Computed values

Crystal	Symmetry	System	Method	Remark	Result	measured
sinoite (disilicon dinitride oxide)	-	B(Si), 1/12 substitution	DFT (PBEsol)	-	highest spin moment of any atom 0.170 μ_B	-
HfGeTe4	Cmc21	(110) surface, 7.7 Å film	PBE0@PBE	-	EA 3.83 eV	-
TaMoN2	-	slab cut parallel to the (10-10) plane, ~8 Å thick, outermost N replaced by As	DFT (r2SCAN)	-	calculated E_g 0.00 eV	-
YAlN2	R-3m, #166	Zn(Y), 1/7 substitution	DFT (PBEsol)	-	calculated largest eigenvalue gap in the neighborhood of the Fermi level 1.036 eV; calculated energy separation between the highest filled and lowest empty states 0.000 eV	-
hcp elemental rhodium (0001) surface	P6_3/mmc, #194	d_slab = 10.8 Å	WC	-	DOS within ~0.2 eV of E_F 1.661 states/eV per atom	-
ordered In0.5Al0.5	Pm, #6	-	DFT (PBEsol)	-	DOS within ~0.4 eV of E_F 0.415 states/eV per atom	-
HfNiSi2	Pmn21	Pd substituting for Ni, 25% Pd	DFT (PBEsol)	-	a-axis lattice constant 3.881 Å; lattice parameter b 5.668 Å; lattice parameter c 5.148 Å; mean dopant–neighbour distance over the 7 closest atoms 2.517 Å; volume change per atom 2.649 %	-
ordered NbAs0.5P0.5 (0 1 0) surface	Imm2, #44	d_slab = 3.4 Å	RPBE	-	EA 4.69 eV	-
LiSbTe2	R-3m, #166	neutral Li(Sb), -1% biaxial strain in the (0001) plane of the ordered structure, 28-atom supercell	DFT (PBE)	-	avg. 1NN radial relaxation around the defect (+ outward, − inward) -0.081 Å; maximum atomic displacement in the host lattice 0.258 Å	-
InGa5P6	P3m1, #156	neutral V(P) (site 1 of 6), 36-site supercell, all Δμ = 0 relative to the elemental phases	PET-OMat-S+D3(BJ) (machine-learned potential)	-	formation energy E_f 3.24 eV	-
clinoenstatite-type magnesium metagermanate (0 0 1) surface	-	d_slab = 5.1 Å	vdW-DF	-	calculated minimum direct band gap 2.700 eV	bulk MgGeO3 (Pbca): optical gap = 5.68 eV (polycrystal, 295 K, diffuse reflectance)
CoAg (11-20) surface	P-6m2, #187	d_slab = 4.1 Å	RPBE	doubtful: it includes the strain energy of another functional's geometry	γ_surf 1.13 J/m^2	-
Ta3TiC4	Pm-3m, #221	Mn(Ti), 1/4 substitution	DFT (PBE)	-	a-axis lattice constant 4.442 Å; mean dopant–neighbour distance over the 6 closest atoms 2.192 Å; volume change per atom -0.387 %	-
Ga3Te2Se	-	atomically thin sheet	HSE06@PBE	doubtful	ionisation energy 5.55 eV	-
In2GaAlO6	R3, #146	-	DFT (PBE)	-	V/N 11.0 Å³/atom	-
carbon (C)	-	As(C) in a sheet, 1/32 substitution	hybrid DFT (HSE06)	doubtful	calculated largest eigenvalue gap in the neighborhood of the Fermi level 0.940 eV	-
MgHgZn2O4	P3m1	(11-20) surface, 6.7 Å film	DFT (PBE)	-	calculated E_g 1.02 eV	-
Sc2AlN3 (0 0 1) surface	I4/mmm, #139	d_slab = 6.5 Å	PW91	doubtful: it includes the strain energy of another functional's geometry	γ_surf 0.93 J/m^2	-
titanium(IV) oxide (TiO2)	Imma, #74	N(O) (site 1 of 2), 12.5% N-doped, under +3% (100) epitaxial strain	DFT (PBEsol)	-	total spin magnetic moment of the cell 1 μ_B; highest spin moment of any atom 0.513 μ_B	-
Ba4Zr2HfTiO12	I4mm, #107	-	DFT (r2SCAN)	-	CBM effective mass 0.72 m_0	-
ordered Mg0.75Zn0.25O	R-3m, #166	-	DFT (PBE)	-	a-axis lattice constant 3.022 Å; lattice parameter c 29.55 Å	-
ZrTiSn2S8	-	sheet	RPBE	doubtful: it includes the strain energy of another functional's geometry	enthalpy of formation -0.80 eV atom⁻¹	-
nevskite (BiSe)	P-3m1	neutral Se vacancy (site 1 of 3), 36-atom cell	r²SCAN+D3(BJ)	-	avg. 1NN radial relaxation around the defect (+ outward, − inward) -0.222 Å; maximum atomic displacement in the host lattice 0.224 Å	-
CsYCdSe3	Cmcm, #63	neutral V(Se) (4-fold site), 36-site supercell, all Δμ = 0 relative to the elemental phases	DFT (PBEsol)	-	formation energy E_f 2.38 eV	-
Si6Sn5Ge	P31m, #157	-	DFT (PBE)	-	bulk modulus B_0 56 GPa	-
InGaPAs	R3m	(11-20) surface, 6.2 Å film	MACE-MPA-0 (machine-learned potential)	-	γ_surf 0.56 J/m^2	-
InAlO3	P63/mmc	(10-10) surface, 11.3 Å film	PBE+D3	-	EA 4.22 eV	-
PdAu	R-3m, #166	Cd(Au), biaxially strained by +0.8% in the (0001) plane ({111} in cubic notation), substituted fraction 1/16	PET-MAD-S 1.6 (machine-learned potential)	-	ΔE_sub -1.08 eV	-
MoSeTe	P63mc	-	PBE+D3(BJ)	-	harmonic mean of the directional hole effective masses 1.085 m_0	-
YF3	Pm-3m	-	DFT (PBEsol)	-	highest Γ-point phonon frequency of the simulation cell 589.6 cm⁻¹	-
ordered In4Se1.25S1.75	Pm, #6	-	DFT-LDA	-	V/N 24.8 Å³/atom	-
Cu4AgAl	Pm, #6	-	DFT-LDA	doubtful: it includes the strain energy of another functional's geometry	ΔE_mix vs. P2/m Cu5Al and P2/m Ag5Al 39.96 meV per atom	-